DFT results

When Ba2 O6 Sn1 Zr1 (Fm-3m) is calculated with HSE06, the calculated band-gap energy is 5.94 eV. In experiments on BaZr0.5Sn0.5O3 (alloy, Pm-3m), the band gap is 4.2 eV (UV-vis diffuse reflectance at room temperature).
We ran BLYP on Al1 As2 La1 Ni2 (P-3m1) and found that its calculated band-gap energy is 0.00 eV.